{"formula": "Sr2Mg3H10", "sg": "C2/m", "xc": "DFT (r2SCAN)", "volume [A^3/atom]": 11.5}
{"formula": "As8Te9", "sg": "R-3m", "xc": "r2SCAN+rVV10", "volume [A^3/atom]": 27.2}
{"formula": "Ag2NiVS4", "sg": "P-42m", "xc": "DFT (r2SCAN)", "volume [A^3/atom]": 23.7}
{"formula": "CaCr2O4", "sg": "Pnma", "xc": "r2SCAN+U", "volume [A^3/atom]": 10.2, "experiment": "volume 10.23 Å³/atom (diffraction)"}
{"formula": "ferrous pyrophosphate", "sg": "P2_1/c", "xc": "r2SCAN+U", "volume [A^3/atom]": 11.1, "experiment": "volume 10.37 Å³/atom (296 K, diffraction)"}
{"formula": "K2Zn2Be2Si3O11", "sg": "Imma", "xc": "DFT (r2SCAN)", "volume [A^3/atom]": 12.2, "experiment": "volume 12.18 Å³/atom (diffraction)"}
{"formula": "Ba3Sc2O6", "sg": "I4/mmm", "xc": "DFT (r2SCAN)", "volume [A^3/atom]": 16.8}
{"formula": "Cs4CaMg3F12", "sg": "R-3m", "xc": "DFT (r2SCAN)", "volume [A^3/atom]": 16.8, "experiment": "volume 16.65 Å³/atom (293 K, diffraction)"}
{"formula": "V3S5", "sg": "P-1", "xc": "DFT (r2SCAN)", "volume [A^3/atom]": 17.7}
{"formula": "bismuth tantalate", "sg": "Pnc2", "xc": "DFT (r2SCAN)", "volume [A^3/atom]": 13.7, "experiment": "BiTaO4 (Pnna): volume 13.72 Å³/atom (diffraction)"}
{"formula": "Sb8Se3", "sg": "R-3m", "xc": "r2SCAN+rVV10", "volume [A^3/atom]": 29.2}
{"formula": "calcium azide", "sg": "Fddd", "xc": "DFT (r2SCAN)", "volume [A^3/atom]": 13.2}
{"formula": "Cs7Cd3Br13", "sg": "I4/mcm", "xc": "r2SCAN+rVV10", "volume [A^3/atom]": 38.4}
{"formula": "CaMgCoF6", "sg": "P-31c", "xc": "r2SCAN+U", "volume [A^3/atom]": 12.8}
{"formula": "Nb2CS MAX phase", "sg": "P6_3/mmc", "xc": "DFT (r2SCAN)", "volume [A^3/atom]": 13.8}
{"formula": "GdWO4Cl", "sg": "C2/m", "xc": "DFT (r2SCAN)", "volume [A^3/atom]": 17.9}
{"formula": "α-formamidinium tin iodide", "sg": "Amm2", "xc": "DFT (r2SCAN)", "volume [A^3/atom]": 21.5, "experiment": "volume 21.13 Å³/atom (340 K, diffraction)"}
{"formula": "AgInGeTe4", "sg": "I-4", "xc": "r2SCAN+rVV10", "volume [A^3/atom]": 32.1}
{"formula": "Ca3Al3TaSi2O14", "sg": "P321", "xc": "DFT (r2SCAN)", "volume [A^3/atom]": 11.9}
{"formula": "GaSiSe", "sg": "R-3m", "xc": "r2SCAN+rVV10", "volume [A^3/atom]": 23.2}
{"formula": "HZO", "sg": "I4_1/a", "xc": "DFT (r2SCAN)", "volume [A^3/atom]": 11.2}
{"formula": "YGa6", "sg": "P4/nbm", "xc": "DFT (r2SCAN)", "volume [A^3/atom]": 18.9, "experiment": "volume 19.07 Å³/atom (diffraction)"}
{"formula": "LiScPtGe", "sg": "F-43m", "xc": "DFT (r2SCAN)", "volume [A^3/atom]": 15.3}
{"formula": "monoclinic double perovskite barium neodymium niobate", "sg": "C2/m", "xc": "DFT (r2SCAN)", "volume [A^3/atom]": 15.9, "experiment": "volume 15.69 Å³/atom (diffraction)"}